{"formula": "Cs₃Rb₃O₂Br₂", "sg": "Fmmm", "xc": "DFT (PBE)", "E_form [eV per atom]": -1.30}
{"formula": "MnCoGe₂", "sg": "P6/mmm", "xc": "DFT (r2SCAN)", "remark": "doubtful: it includes the strain energy of another functional's geometry", "E_form [eV per atom]": -0.07}
{"formula": "CaPbB4C4", "sg": "I422", "xc": "DFT (r2SCAN)", "remark": "doubtful: it includes the strain energy of another functional's geometry", "E_form [eV per atom]": -0.07}
{"formula": "FePtSi₂", "sg": "P2₁", "xc": "PET-OMat-S (machine-learned potential)", "E_form [eV per atom]": -0.43}
{"formula": "Mg2Zn4S3Te3", "sg": "Cm", "xc": "PET-OMat-S+D3(BJ) (machine-learned potential)", "E_form [eV per atom]": -0.73}
{"formula": "SrAg2Si2", "sg": "I4/mmm", "xc": "DFT (PBEsol)", "remark": "doubtful: it includes the strain energy of another functional's geometry", "E_form [eV per atom]": -0.39}
{"formula": "rock-salt BaSe", "sg": "Fm-3m", "xc": "PBE+rVV10L", "remark": "doubtful: it includes the strain energy of another functional's geometry", "E_form [eV per atom]": -2.04, "measured": "formation enthalpy -364 kJ/mol (cubic)"}
{"formula": "Rh2Co7Ag3", "sg": "P3m1", "xc": "MACE-MPA-0 (machine-learned potential)", "E_form [eV per atom]": 0.21}
{"formula": "C49 TiSi₂", "xc": "DFT (PBE)", "E_form [eV per atom]": -0.56, "measured": "TiSi2 (Fddd): formation enthalpy -160 kJ/mol (mass spectrometry)"}
{"formula": "NbTaV₂O₈", "sg": "Pm", "xc": "DFT (r2SCAN)", "remark": "doubtful: it includes the strain energy of another functional's geometry", "E_form [eV per atom]": -2.88}
{"formula": "Mo₃Co₃SnGeSi₂", "sg": "Pm", "xc": "PET-OMat-S (machine-learned potential)", "E_form [eV per atom]": -0.11}
{"formula": "C40 TaSi2", "sg": "P6222", "xc": "DFT (r2SCAN)", "remark": "doubtful: it includes the strain energy of another functional's geometry", "E_form [eV per atom]": -0.45, "measured": "formation enthalpy -27.7 kcal/mol, or -0.4 eV/atom (C40, 298 K)"}
{"formula": "Ga₄P₃N", "sg": "P-43m", "xc": "optB88-vdW", "E_form [eV per atom]": -0.34}
{"formula": "TiW₃Cu₄", "sg": "I4mm", "xc": "PET-MAD-S 1.6 (machine-learned potential)", "E_form [eV per atom]": 0.22}
{"formula": "GaScO₃", "sg": "C2/m", "xc": "MACE-MPA-0 (machine-learned potential)", "E_form [eV per atom]": -2.88}
{"formula": "HfSnS₄", "sg": "Pc", "xc": "DFT (PBE)", "E_form [eV per atom]": -0.84}
{"formula": "B₂NP", "sg": "R3m", "xc": "WC", "remark": "doubtful: it includes the strain energy of another functional's geometry", "E_form [eV per atom]": -0.33}
{"formula": "AgAl", "sg": "P-6m2", "xc": "PET-OMat-S (machine-learned potential)", "E_form [eV per atom]": -0.06}
{"formula": "Cs₄SnGeI₇Cl₅", "sg": "P1", "xc": "r2SCAN+D3(BJ)-ATM", "E_form [eV per atom]": -1.45}
{"formula": "Hf₃Nb₂C₂N₃", "sg": "Imm2", "xc": "DFT (PBEsol)", "E_form [eV per atom]": -1.37}
{"formula": "GeSiO₄", "sg": "P2₁/c", "xc": "DFT (r2SCAN)", "remark": "doubtful: it includes the strain energy of another functional's geometry", "E_form [eV per atom]": -2.37}
{"formula": "CdMgAl₄O₈", "sg": "F-43m", "xc": "r2SCAN+D3(BJ)", "remark": "doubtful: it includes the strain energy of another functional's geometry", "E_form [eV per atom]": -2.96}
{"formula": "YScInN₃", "sg": "Imm2", "xc": "rVV10", "remark": "doubtful: it includes the strain energy of another functional's geometry", "E_form [eV per atom]": -1.17}
{"formula": "HgCd₂S₂Se", "sg": "P3m1", "xc": "r2SCAN+D3(BJ)", "remark": "doubtful: it includes the strain energy of another functional's geometry", "E_form [eV per atom]": -0.60}